Computed values

epsilon-HFeO₂ / DFT-LDA / density of states within about 0.2 eV of the Fermi level: 1.064 states/eV per atom / spin polarisation near the Fermi level: -52.41 % / largest spin moment on one atom: 2.897 μB; vs lab value: HFeO2 (Pnma): ordered moment 3.8 μB (powder, for Fe, quoted from Bocquet and Kennedy)
L12 Pt₃Fe (Pm3̄m, No. 221) / GGA-PBE (remark: not the ground state) / density of states within about 0.2 eV of the Fermi level: 1.107 states/eV per atom / mean Fermi velocity: 3.171 10⁵ m/s / spin polarisation near the Fermi level: -36.29 % / shear modulus (Hill average): 80.77 GPa / Young's modulus (Hill average): 216.5 GPa / elastic constant C11: 305.0 GPa
AuSbTeSe (R3m) / WC / density of states within about 0.2 eV of the Fermi level: 0.340 states/eV per atom / mean Fermi velocity: 8.760 10⁵ m/s
Pd₆GeSi₂ (P6̄2m, No. 189) / GGA-PBEsol / density of states within about 0.2 eV of the Fermi level: 0.225 states/eV per atom
Ta₄Ge₃ (C2/m, No. 12) / WC+SOC / density of states within about 0.2 eV of the Fermi level: 0.648 states/eV per atom
tetragonal tin monoxide, -0.8% biaxial strain in the (001) plane / DFT-LDA / density of states within about 0.2 eV of the Fermi level: 0.066 states/eV per atom / energy relative to the unstrained cell: 1.339 meV/atom / mean in-plane stress, positive in tension: -1.552 GPa
PbCdTe₂ (P4/mmm, No. 123) / GGA-PBE (remark: doubtful) / density of states within about 0.2 eV of the Fermi level: 0.213 states/eV per atom
MoReTe₄ (P6̄m2, No. 187) / vdW-DF-cx / density of states within about 0.2 eV of the Fermi level: 0.647 states/eV per atom / largest spin moment on one atom: 0.090 μB
WMo₂ (Fmmm, No. 69), +1.5% biaxial strain in the (001) plane, other dimensions held / PW91 / density of states within about 0.2 eV of the Fermi level: 0.570 states/eV per atom / mean Fermi velocity: 7.274 10⁵ m/s
Co7Ni (Pmm2), +1.5% biaxial strain in the (001) plane, other dimensions held / WC / density of states within about 0.2 eV of the Fermi level: 0.889 states/eV per atom / spin polarisation near the Fermi level: -63.50 % / largest spin moment on one atom: 1.706 μB
Sr (Im-3m), +0.8% biaxial strain in the (001) plane / GGA-PBE / density of states within about 0.2 eV of the Fermi level: 1.149 states/eV per atom
VNbC₂ (P6̄m2, No. 187) / GGA-PBEsol / density of states within about 0.2 eV of the Fermi level: 0.844 states/eV per atom / mean Fermi velocity: 2.868 10⁵ m/s / spin polarisation near the Fermi level: 0.77 % / largest spin moment on one atom: 0.374 μB
YMoSe3 (P3m1), +1.2% biaxial strain in the (0001) plane / r²SCAN / density of states within about 0.2 eV of the Fermi level: 0.418 states/eV per atom / spin polarisation near the Fermi level: -28.73 % / largest spin moment on one atom: 1.770 μB
gold, -1.6% uniaxial strain along [001] / GGA-PBE / density of states within about 0.2 eV of the Fermi level: 0.292 states/eV per atom / mean Fermi velocity: 13.29 10⁵ m/s / energy relative to the unstrained cell: 0.576 meV/atom / uniaxial stress, positive in tension: -0.575 GPa
HfVCSi (R3m, No. 160), at 5 GPa / LAK / density of states within about 0.2 eV of the Fermi level: 0.465 states/eV per atom / mean Fermi velocity: 3.955 10⁵ m/s / spin polarisation near the Fermi level: 9.58 % / largest spin moment on one atom: 0.735 μB
WSiC₂ (P3m1, No. 156) / GGA-PBEsol / density of states within about 0.2 eV of the Fermi level: 0.389 states/eV per atom
CaMn₂PAs (P3m1, No. 156), at 8 GPa / r2SCAN+rVV10 / density of states within about 0.2 eV of the Fermi level: 0.136 states/eV per atom / largest spin moment on one atom: 3.879 μB
In₂Ga₂PSb₃ (R3m, No. 160) / GGA-PBEsol / density of states within about 0.2 eV of the Fermi level: 0.089 states/eV per atom
RuIrCo2 (C2/m), -0.8% uniaxial strain along [010] / GGA-PBE / density of states within about 0.2 eV of the Fermi level: 1.436 states/eV per atom / mean Fermi velocity: 3.330 10⁵ m/s / spin polarisation near the Fermi level: -8.26 % / largest spin moment on one atom: 1.193 μB / energy relative to the unstrained cell: 1.046 meV/atom / uniaxial stress, positive in tension: -3.344 GPa
ordered Si₀.₅Sn₀.₅ (P3m1, No. 156) / WC / density of states within about 0.2 eV of the Fermi level: 0.176 states/eV per atom
MoTiN₂ (R3̄m, No. 166) / GGA-PBE / density of states within about 0.2 eV of the Fermi level: 0.535 states/eV per atom / mean Fermi velocity: 5.481 10⁵ m/s
ZrNbN2 (P4/mmm), -1% uniaxial strain along [001] / rev-vdW-DF2 / density of states within about 0.2 eV of the Fermi level: 0.451 states/eV per atom / energy relative to the unstrained cell: 2.038 meV/atom / uniaxial stress, positive in tension: -5.410 GPa
ZrSnSe₄, two-dimensional (2D) nanosheet / GGA-PBE / density of states within about 0.2 eV of the Fermi level: 0.204 states/eV per atom / mean in-plane Young's modulus of the sheet: 44.77 N/m
ruthenium, -0.75% biaxial strain in the (10-10) plane / DFT-LDA / density of states within about 0.2 eV of the Fermi level: 0.755 states/eV per atom / mean Fermi velocity: 6.858 10⁵ m/s / energy relative to the unstrained cell: 4.167 meV/atom / mean in-plane stress, positive in tension: -6.043 GPa